Simulation summary

Calculations on Zr$_{2}$HfBC (space group C2/c, monoclinic) with HSE12s yield a calculated E$_{gap}$ of 0.00 eV.
With SCAN, we obtain for BeNaAs (space group P$\bar{6}$m2, hexagonal) a calculated E$_{gap}$ of 0.89 eV.
Calculations on Ta2Ru (space group I4/mcm) with PBEsol yield a calculated E$_{gap}$ of 0.00 eV.
Calculations on tetragonal barium tungstate (+3% biaxial strain parallel to (001)) with r2SCAN yield a calculated E$_{gap}$ of 5.21 eV.
With optB86b-vdW, we obtain for In$_{2}$ScYN$_{4}$ (space group P2/m, monoclinic) (+2.4% biaxial (001) strain at constant perpendicular cell length) a calculated E$_{gap}$ of 1.37 eV.
With MS2, we obtain for AlSc2In (space group Pmmm) a calculated E$_{gap}$ of 0.00 eV.
With HISS, we obtain for Sn$_{2}$Ag$_{4}$S$_{2}$TeSe$_{3}$ (space group P1, triclinic) a calculated E$_{gap}$ of 1.28 eV.
Calculations on Ge$_{4}$SiC$_{3}$ (space group P3m1, trigonal) with HSE06 yield a calculated E$_{gap}$ of 0.00 eV.
Calculations on chalcopyrite zinc tin phosphide (space group I$\bar{4}$2d, tetragonal) ([110] axis strained by +3%, remaining dimensions unchanged) with GLLB-SC yield a calculated E$_{gap}$ of 1.31 eV. Experiment gives unstrained ZnSnP2 (chalcopyrite, I-42d) a band gap of 1.45 eV.
With B3PW91, we obtain for In2Ga3As4Sb (space group I-4m2) a calculated E$_{gap}$ of 0.63 eV.
With BLYP+SOC, we obtain for Cu$_{2}$MgSrSi$_{2}$ (space group P$\bar{3}$m1, trigonal) a calculated E$_{gap}$ of 0.00 eV.
Calculations on Sn$_{2}$CdPbSe$_{4}$ (space group P2/m, monoclinic) (uniaxial strain ε = +1.5% along [100]) with HISS yield a calculated E$_{gap}$ of 0.00 eV.
Calculations on InAl2P3 (space group I-4m2) with HSE06 yield a calculated E$_{gap}$ of 2.26 eV.
With HSEsol, we obtain for MnCoPtAu (space group Pmmm) (remark: not the ground state) a calculated E$_{gap}$ of 0.00 eV.
With HSE06, we obtain for Ga$_{2}$Ru (space group Fddd, orthorhombic) (at a pressure of 3 GPa) a calculated E$_{gap}$ of 0.62 eV. In experiments on Ga2Ru (Fddd) at ambient pressure, the band gap is 0.36 eV (polycrystal, 95% dense, Arrhenius fit of resistivity above 500 K).
With TM, we obtain for Cu$_{3}$Ag$_{2}$Ni (space group P2/m, monoclinic) (remark: doubtful: the cell isn't fully relaxed) a calculated E$_{gap}$ of 0.00 eV.